DFT results

Task: estimate the DFT-PBEsol result for Cd3GeIn2O8 (space group Cm) ((001) plane strained biaxially by -0.5%).
Answer: lattice parameter along the a axis 18.00 Å, lattice parameter b 3.355 Å, c-axis length 6.277 Å, ρ 6.767 g/cm³, average distance from each atom to its closest neighbor 2.036 Å and d_min(O–first shell) 1.790 Å

Q: What does DFT-PBEsol give for HfN6Ti3Zr2 (space group P3m1)?
A: The calculated E_gap is 0.00 eV.

Q: What does optB88-vdW give for rock salt NSc (ε_[001] = +0.5%, uniaxial)?
A: The V/N is 11.4 Å3/atom.
In experiments on unstrained NSc (Fm-3m), the volume is 10.94 Å³/atom (diffraction).

Q: What does PBE+D3(BJ) give for 3R-NbS2 (space group R3m) (applied [0001]–[11-20] shear of +0.75%)?
A: The mean density of states in a window of roughly ±0.2 eV centred on EF is 0.858 states/eV per atom, the mean magnitude of the group velocity on the Fermi surface is 2.493 10⁵ m/s, the elastic strain energy is 0.042 meV per atom and the tangential stress is 0.099 GPa.

Q: What does DFT-PBEsol give for CoAlO3 (space group R-3) (at 3 GPa)?
A: The V/N is 8.4 Å3/atom.

Task: estimate the DFT (LDA) result for GeSe4Sn3 (space group Imma) (remark: doubtful: the cells may differ in a second way, such as a distortion that only some of them made, so their differences needn't come from the stated change).
Answer: total energy with respect to the P4/mmm-ordered phase -2.918 meV per atom

Task: estimate the DFT (LDA) result for BiFeO3 (space group R3m).
Answer: mean density of states in a window of roughly ±0.2 eV centred on EF 0.494 states/eV per atom, DOS spin polarization near EF -55.68 % and largest single-site spin moment (m_max) 3.109 μ_B
In the lab, BiFeO3 (perovskite, R3c) shows an ordered moment of 3.7 μB (for Fe, neutron diffraction).

Task: estimate the PBEsol+D3(BJ) result for BeZn3Te4 (space group P3m1).
Answer: calculated lowest direct bandgap 1.694 eV

Task: estimate the DFT-PBEsol result for M-O4TaY (space group C2/c).
Answer: minimum distance from Ta to any other atom 1.865 Å

Q: What does DFT-PBEsol give for AsB2Sb (space group Pmm2)?
A: The calculated E_gap is 0.56 eV.

Q: What does DFT-PBEsol give for MoN2W (space group P63/mmc)?
A: The V/N is 9.9 Å3/atom.

Q: What does DFT-PBE give for antifluorite Li2Se (space group Fm-3m) (+1.5% biaxial strain in the (110) plane)?
A: The static dielectric constant κ is 8.5.